According to r2SCAN, tetragonal La2Mn2O3Te2 (I4/mmm) has a maximum site-projected spin moment of 4.109 μ_B. According to HSE06, monoclinic nickel thiogallate (C2/m) (-1.5% uniaxial strain along [010]) has a maximum site-projected spin moment of 1.553 μ_B. According to PBEsol, cubic AlAu2Ce (Fm-3m) has a maximum site-projected spin moment of 0.191 μ_B. At the PBEsol+SOC level, tetragonal Br5Cs2MoO (I4mm) (+3% biaxial strain in the (001) plane) shows a maximum site-projected spin moment of 0.809 μ_B and a largest single-atom μ_orb (magnitude) of 0.021 μ_B. According to N12-SX, rhombohedral F6NiSn (R-3) has a maximum site-projected spin moment of 1.811 μ_B. According to r²SCAN+rVV10, orthorhombic CaCoOS (Cmc2_1) (+3% shear strain between [010] and [100]) has a maximum site-projected spin moment of 2.240 μ_B, a strain energy of 1.818 meV/atom and a tangential stress of 1.181 GPa. In experiments on unstrained CaCoOS (P63mc), the ordered moment is 2.72 μB (for Co, 8 K, neutron powder diffraction). According to LDA, trigonal CrF6GeIn (P3) (on the lattice of InSnCrF6) has a maximum site-projected spin moment of 2.702 μ_B. According to LDA+U, monoclinic AuCoK2O4 (Pm) has a maximum site-projected spin moment of 3.059 μ_B. According to BLYP, NiGeO3 (R-3) has a maximum site-projected spin moment of 1.557 μ_B. According to HSE06, orthorhombic FNdS (Cmme) has a maximum site-projected spin moment of 2.938 μ_B. At the HSE06 level, FeNiF6 (R-3) shows a maximum site-projected spin moment of 4.281 μ_B. At the HSE06 level, monoclinic GaO8V3 (Cm) (-1.2% uniaxial strain along [010]) shows a maximum site-projected spin moment of 0.787 μ_B, a strain energy of 1.400 meV/atom and a uniaxial stress (tension positive) of -3.159 GPa. According to LAK, tetragonal FeI4Li (I-4) (remark: not the ground state) has a maximum site-projected spin moment of 3.762 μ_B. According to HSE06, orthorhombic Cu2Mg2O5Zn (Imm2) has a maximum site-projected spin moment of 0.788 μ_B. At the HSE06 level, rhombohedral F6FeFr (R-3) shows a maximum site-projected spin moment of 2.627 μ_B. At the r²SCAN+D3(BJ)-ATM level, cubic Ba2InO6Ru (Fm-3m) (+1.5% biaxial strain in the (111) plane, other dimensions held) (remark: not the ground state) shows a maximum site-projected spin moment of 1.772 μ_B, a strain energy of 6.955 meV/atom and a mean biaxial stress (tension positive) of 5.199 GPa. At the HISS level, rhombohedral Ba2BiO6Os (R-3) (at 6 GPa) (remark: not the ground state) shows a maximum site-projected spin moment of 1.743 μ_B. At the r2SCAN level, rhombohedral F6OsRb (R-3m) (on the lattice of CsOsF6) shows a maximum site-projected spin moment of 1.680 μ_B. At the HSE06 level, GdGa3O6 (R3) (+2.4% uniaxial strain along [0001], other dimensions held) shows a maximum site-projected spin moment of 6.915 μ_B, a strain energy of 4.825 meV/atom and a uniaxial stress (tension positive) of 5.883 GPa. According to PBEsol, monoclinic Cu2Ge3O8 (C2/m) (remark: not the ground state; doubtful: two programs disagree under PBEsol) has a maximum site-projected spin moment of 0.626 μ_B. At the HSE06 level, monoclinic C2FeN2S2 (C2/m) (+1.5% uniaxial strain along [100], other dimensions held) (remark: not the ground state) shows a maximum site-projected spin moment of 3.483 μ_B. As measured, unstrained C2FeN2S2 (C2/m) has an ordered moment of 4.95 μB (for Fe, 10 K, neutron powder diffraction). At the r2SCAN level, SrVF6 (R-3m) (-1% biaxial strain in the (11-20) plane) shows a maximum site-projected spin moment of 0.835 μ_B, a strain energy of -0.209 meV/atom and a mean biaxial stress (tension positive) of -1.022 GPa. At the PBEsol level, monoclinic F5SrTi (C2/c) (at 4.5 GPa) shows a maximum site-projected spin moment of 0.723 μ_B. At the sX-LDA level, Tl2VF6 (Fm-3m) shows a maximum site-projected spin moment of 1.079 μ_B. According to optB86b-vdW+U, orthorhombic copper metagermanate (+0.5% biaxial strain in the (001) plane) (remark: not the ground state) has a maximum site-projected spin moment of 0.761 μ_B. At the LDA level, monoclinic FeRbSe2 (C2/c) shows a maximum site-projected spin moment of 2.887 μ_B. Experiment gives it an ordered moment of 2.66 μB (for Fe, moment perpendicular to chain). According to HSE06, tetragonal As2EuIO4 (P4/mmm) has a maximum site-projected spin moment of 5.980 μ_B. According to r2SCAN, Cs2CuF6K double perovskite (-0.8% biaxial strain in the (111) plane) has a maximum site-projected spin moment of 1.228 μ_B, a strain energy of 0.464 meV/atom and a mean biaxial stress (tension positive) of -0.522 GPa. According to LDA+U, Pb2MnTeO6 (Fm-3m) (remark: not the ground state) has a maximum site-projected spin moment of 4.468 μ_B. According to HISS, monoclinic Cl6LiMn (C2/m) (on the lattice of LiTcCl6) has a maximum site-projected spin moment of 3.415 μ_B. According to r2SCAN, cubic O6RuScSr2 (Fm-3m) (on the lattice of Ba2ScRuO6) has a maximum site-projected spin moment of 1.791 μ_B. In the lab, unstrained O6RuScSr2 (P21/c) shows an ordered moment of 1.97 μB (for Ru, 3 K, neutron powder diffraction). According to r²SCAN0, Sc3VO4Cl4 (Fmm2) has a maximum site-projected spin moment of 1.673 μ_B.